DFT results

According to r2SCAN+rVV10, Cl$_{2}$K$_{2}$ORb$_{2}$ in I4/mmm has a net moment of 0.00 μB/atom.

According to r2SCAN, FePd in P-3m1 has a density of 9.83 g/cm³, a cohesive energy of 4.46 eV/atom and a states at Fermi level of 0.485 per eV per atom.

According to r2SCAN+rVV10, B$_{26}$Be$_{2}$HfMg$_{3}$ in P-1 has a density of 3.44 g/cm³, an energy above competing phases of 97 meV/atom and a cohesive energy of 5.89 eV/atom.

At the HSE06 level, BeCaHP in P4/nmm shows a net moment of 0.00 μB/atom.

At the r2SCAN level, CdGeLi$_{2}$O$_{4}$ in I-42m shows an electronic permittivity by r2SCAN of 3.39.

At the r2SCAN level, CoAlF6 in Fm-3m shows an energy of formation of -2.96 eV/atom.

At the r2SCAN level, KCu2NiO6 in Cmcm shows a density of 3.95 g/cm³, an energy above competing phases of 75 meV/atom, a cohesive energy of 3.86 eV/atom and a states at Fermi level of 0.35 per eV per atom.

According to r2SCAN+rVV10, As$_{12}$Cd$_{12}$SnSr$_{5}$ in P-31m has an energy of formation of -0.67 eV/atom.

According to r2SCAN, AsLuO$_{3}$ in Pnma has a volume of 13.2 Å³/atom.

At the r2SCAN level, Bi$_{3}$Pd in Im-3 shows a net moment of 0.00 μB/atom.

At the r2SCAN level, CuPd$_{6}$Te in C2/m shows a density of 11.20 g/cm³, an energy above competing phases of 31 meV/atom, a cohesive energy of 4.00 eV/atom and a states at Fermi level of 0.42 per eV per atom.

At the derived from HSE06, and from the study of self-trapping (r2SCAN, with the carrier's self-interaction removed), with any spin-orbit correction level, O$_{13}$Sr$_{5}$V$_{3}$ in P-6 shows a theoretical band gap, with any spin-orbit shift, less the depth of the self-trapped hole's level of 1.52 eV.

According to r2SCAN+U, Mn3In3TiSbO12 in R3 has a theoretical band gap of 1.46 eV.

At the r2SCAN level, Pd$_{3}$Se$_{8}$ in P2$_{1}$ shows a volume of 26.0 Å³/atom.

According to r2SCAN+rVV10, the AlC$_{2}$LiO$_{6}$(0001) surface in R-3 has a semilocal ionisation energy of 6.56 eV and a semilocal electron affinity of 1.09 eV.

According to r2SCAN, Tl2PbZrS4 in C2/c has an electronic permittivity by r2SCAN of 9.36.

According to r2SCAN+rVV10, N$_{2}$Pb$_{2}$Sc$_{3}$ in R-3m has a largest atomic moment of 0.07 μB, a magnetisation of 0.06 T and a size of the spin polarisation at Fermi level of 13 %.

According to r2SCAN+rVV10, CsZr6GaSi9Te2 in Pmm2 has a volume of 19.8 Å³/atom.

According to RPBE, Tc3Pt in P63/mmc (slab: large) (remark: −0.42 eV on another face) has an adsorption energy of N by RPBE of -1.14 eV.

According to BEEF-vdW, on RPBE's structures, the BiPtTe(0001) surface in P3m1 has an adsorption energy of H by BEEF-vdW of 0.56 eV, an adsorption energy of CO by BEEF-vdW of -0.08 eV and an adsorption energy of H less that of CO by BEEF-vdW of 0.64 eV.

At the r2SCAN+rVV10 level, CuIn3Se5 in P21 shows a volume of 26.7 Å³/atom.

According to DD-RSH-CAM with spin-orbit coupling, orthorhombic CaZrO3 in Pnma has a theoretical band gap of 6.96 eV.

According to r2SCAN+rVV10, the (100) surface of herzenbergite (SSn) has an ionization energy of 4.61 eV. As measured, it has an ionisation energy of 4.71 eV (single crystal, (100) face, XPS valence band edge and secondary electron cutoff).

According to r2SCAN+rVV10, the (11-20) surface of Al2S3 in R3m has a surface energy of 0.69 J/m2.

At the r2SCAN level, the (110) surface of BaPtSb in I41md shows a surface energy of 0.64 J/m2.

At the r2SCAN+rVV10 level, Sb$_{3}$Sc$_{2}$ZnZr$_{3}$ in P6$_{3}$/mcm shows a net moment of 0.00 μB/atom.

At the r2SCAN level, F$_{5}$SbSn in Cc shows a shear modulus of 10 GPa and a Young's modulus of 24 GPa.

At the r2SCAN+rVV10 level, AuPO3 in C2/c shows a shear modulus of 13 GPa and a Young's modulus of 34 GPa.

At the r2SCAN level, the Ge$_{3}$Ir$_{5}$Li$_{3}$Os$_{3}$Sn$_{5}$Ta$_{8}$(010) surface in Pmm2 (remark: may be polar) shows a surface energy of 2.27 J/m2.

According to r2SCAN, Pd$_{2}$SbSi in P2$_{1}$/m has a volume of 17.9 Å³/atom.

At the r2SCAN+rVV10 level, the As$_{2}$Ba$_{2}$Sr(110) surface in P2$_{1}$/c (remark: perhaps lowered by a distortion) shows a surface energy of 0.66 J/m2.

At the HSE06 level, C$_{12}$F$_{10}$ in Fdd2 shows a theoretical band gap of 4.93 eV.